First-principles data

DFT-HSE06 run on thallium barium tin telluride Tl2BaSn2Te4 (C2/m, #12), -3% [010] uniaxial strain finished: calculated smallest direct gap = 1.093 eV
rSCAN run on MoPt3 (P63/mmc) finished: density of states within about 0.4 eV of the Fermi level = 0.743 states/eV per atom
DD-RSH-CAM run on In4S2Te3Se (P1) finished: calculated band gap = 2.14 eV
DFT-HSE06 run on intermetallic Ag2PtCu2Al3 (Cmm2, #35), using the Ir2PtCu2Al3 cell parameters finished: calculated band gap = 0.00 eV
v2-sregTM run on V5Fe (Cmmm) finished: calculated band gap = 0.00 eV
DFT-HSE06 run on HfSSe (C2/m, #12) finished: calculated band gap = 1.21 eV
PET-MAD-S 1.6 (machine-learned potential) run on HfZrCSe (P63mc, #186) finished: lowest optical phonon at the zone centre (negative if imaginary) = 74.70 cm⁻¹
SevenNet-0 (machine-learned potential) run on cesium gold magnesium telluride CsAuMgTe2 (Cmme, #67), +3% (010) biaxial strain, out-of-plane dimension fixed (remark: without LO-TO splitting) finished: top optical phonon = 231 cm⁻¹
r²SCAN+D3(BJ) run on cesium rubidium sodium selenide CsRbNa2Se2 (P4mm, #99) finished: volume = 31.6 Å³ per atom
DFT-PBEsol run on GaSiO3 (P-31m, #162) finished: static permittivity = 8.3
DFT-PBEsol run on Ba2MgO2Cl2 (C2/m, #12) finished: bulk modulus = 39 GPa
MACE-MPA-0 (machine-learned potential) run on copper cadmium aluminum sulfide CuCdAlS3 (Cm, #8), ε_biax = +2% in the (001) plane finished: lowest optical phonon at the zone centre (negative if imaginary) = 60.51 cm⁻¹
r²SCAN+D3(BJ)-ATM run on Zn7S6Te (Imm2, #44) finished: hole mass (harmonic mean over directions) = 0.400 m_e
vdW-DF3-opt2 run on scandium platinum oxide Sc3PtO (Pm-3m, #221) finished: Poisson's ratio (Hill average) = 0.336, longitudinal speed of sound in a polycrystal = 5.310 km/s, transverse speed of sound in a polycrystal = 2.640 km/s, elastic Debye temperature = 351.1 K
r²SCAN+SOC run on Hf3N (R-3c) finished: density of states within about 0.2 eV of the Fermi level = 0.628 states/eV per atom
DFT-PBEsol run on Bi2Sb4O8Se (P-1) finished: lowest optical phonon at the zone centre (negative if imaginary) = 59.91 cm⁻¹, mean electronic relative permittivity = 7.431, long-wavelength refractive index (mean over directions) = 2.726
DFT-r2SCAN run on BaPbSSe (R3m, #160) finished: energy of formation = -1.52 eV per atom
PET-OMAD-S (machine-learned potential) run on intermetallic WMoRh2 (P4/mmm, #123) finished: shear modulus (Hill average) = 141.4 GPa, Young's modulus (Hill average) = 360.2 GPa, elastic constant C11 = 537.2 GPa, elastic constant C12 = 83.94 GPa, elastic constant C13 = 170.5 GPa, elastic constant C33 = 462.6 GPa
DFT-r2SCAN run on Cs2HfCl4Br2 (C2/m, #12), ε_biax = +1% in the (100) plane (remark: without LO-TO splitting) finished: top optical phonon = 306 cm⁻¹
PET-OMAD-S (machine-learned potential) run on Mg5CdZn4Sn2 (I4/mmm) finished: bulk modulus = 52 GPa
DFT-r2SCAN run on ruthenium carbide Ru2C (Pnnm, #58), using the Co2C cell parameters finished: lowest optical phonon at the zone centre (negative if imaginary) = 163.3 cm⁻¹
r²SCAN+rVV10 run on francium iridium fluoride FrIrF6 (R-3, #148) finished: net moment = 0.25 μB per atom
SevenNet-l3i5 (machine-learned potential) run on CaPdAg4 (F-43m), +1% biaxial strain in the (111) plane, other dimensions held (remark: without LO-TO splitting) finished: top optical phonon = 225 cm⁻¹
DD-RSH-CAM run on magnesium mercury zinc sulfide MgHgZn2S4 (R3m, #160), ε_biax = -2.4% in the (0001) plane finished: calculated smallest direct gap = 2.419 eV
DFT-PBEsol run on magnesium zinc selenide MgZn2Se3 (P3m1, #156) finished: lowest optical phonon at the zone centre (negative if imaginary) = 44.36 cm⁻¹, mean electronic relative permittivity = 6.472, mean lattice thermal conductivity at 300 K = 11.77 W/(m K), lattice thermal conductivity across the c axis at 300 K = 12.50 W/(m K), lattice thermal conductivity along the c axis at 300 K = 10.30 W/(m K), mean lattice thermal conductivity at 300 K with a single isotope of each element = 12.30 W/(m K) [experiment: MgZn2Se3 (alloy, P63mc): thermal conductivity 2.287 W/(m K) (295 K, photopyroelectric calorimetry)]
DFT-r2SCAN run on Fr2LuInI6 (Fm-3m) finished: hole mass (harmonic mean over directions) = 0.517 m_e
DFT-HSE06 run on ε-tricobalt nitride, -2.25% (11-20) biaxial strain, out-of-plane dimension fixed finished: largest spin moment on one atom = 1.405 μB
DFT-PBEsol run on intermetallic Ir5Pt3 (P4/mmm, #123) (remark: without LO-TO splitting) finished: top optical phonon = 201 cm⁻¹
r²SCAN+rVV10 run on Hg2Ge2Sb3As (C2) finished: volume = 29.4 Å³ per atom
DFT-PBEsol run on Y3SbSe2 (Immm, #71) finished: lowest optical phonon at the zone centre (negative if imaginary) = 64.63 cm⁻¹
SevenNet-l3i5 (machine-learned potential) run on gold gallium selenide AuGaSe2 (P-4m2, #115) finished: lowest optical phonon at the zone centre (negative if imaginary) = -35.44 cm⁻¹
DFT-HSE06 run on Zn6S5Te (Cm, #8), +1% [010] uniaxial strain finished: lattice constant a = 20.30 Å, lattice constant b = 3.965 Å, lattice constant c = 6.766 Å, density = 4.390 g/cm³, mean distance to the nearest neighbour = 2.370 Å, shortest distance from Zn to its first shell of neighbours = 2.320 Å